Calculated properties

Crystal	Space group	Case	Functional	Remark	Result	experiment
Pd2HgCu3	P4/mmm	-	r²SCAN	-	D_calc 11.84 g/cm3; mean NN distance 2.616 Å; a 3.141 Å; c 8.590 Å; avg. NN distance at the Hg site (8 neighbors) 2.727 Å	-
NiO2F2	P-1	under uniaxial strain of +2.4% in the [010] direction	HISS	-	calculated Eg (direct) 2.696 eV	-
Zr3TeSe5	P31m	on the lattice of Ti3TeSe5	HSE12s	-	calculated electronic band gap 0.00 eV	-
Ni2V3	I4/mmm	under uniaxial strain of +2% in the [001] direction	r²SCAN	without LO-TO splitting	highest optical phonon frequency at Γ 296 1/cm	-
AgAlC4P2N2	Cmm2	-	r²SCAN	without LO-TO splitting	highest optical phonon frequency at Γ 2280 1/cm	-
GaCo4Y	F-43m	under uniaxial strain of -3% in the [001] direction	PET-OMat-S (machine-learned potential)	without LO-TO splitting	highest optical phonon frequency at Γ 300 1/cm	-
OsNb2	P-3m1	-	r²SCAN	-	cell volume per atom 16.5 Å³ per atom	-
ZnAuNiY	R3m	-	SevenNet-l3i5 (machine-learned potential)	-	bulk modulus B0 92 GPa	-
InBPSb	R3m	-	PBEsol	doubtful	static dielectric constant 15.1	-
CuBC4N4	P-43m	under uniaxial strain of -3% in the [001] direction	r²SCAN	-	D_calc 1.903 g/cm3; mean NN distance 1.273 Å; shortest bond length from B to its first coordination sphere 1.583 Å; largest B–ligand distance in the first coordination shell 1.583 Å; mean lateral strain ε_lat 1.382 %	unstrained CuBC4N4 (P-43m): density 1.94 g/cm³ (experimental density, not X-ray)
AlInMgSe4	I-4	-	PBEsol	-	E_form -0.83 eV atom⁻¹	-
AlZr2Ag	P4/mmm	-	PBEsol	without LO-TO splitting	highest optical phonon frequency at Γ 301 1/cm	-
InGaAlSb3	Cm	-	r²SCAN	-	directionally averaged hole effective mass (harmonic mean) 0.084 m₀; ω_max(Γ) of the simulation cell 315.3 1/cm; mixing enthalpy with respect to Cm Ga2AlSb3 and Cm In2AlSb3 5.270 meV/atom	-
Cu3VS3Se	R3m	+0.75% uniaxial strain along [11-20]	HSE06	-	calculated electronic band gap 1.93 eV	-
CuHf	P4/nmm	with the lattice vectors of HfPd	HISS	-	wavenumber of the lowest-lying optical phonon at the Brillouin zone centre (negative if imaginary) 116.6 1/cm	-
Zn2MgO3	I4/mmm	biaxially strained by +1.6% in the (001) plane, cell otherwise fixed	MS-B86bl	-	calculated electronic band gap 1.47 eV	Zn2MgO3 (alloy, P63mc): band gap 3.99 eV (film, optical transmission)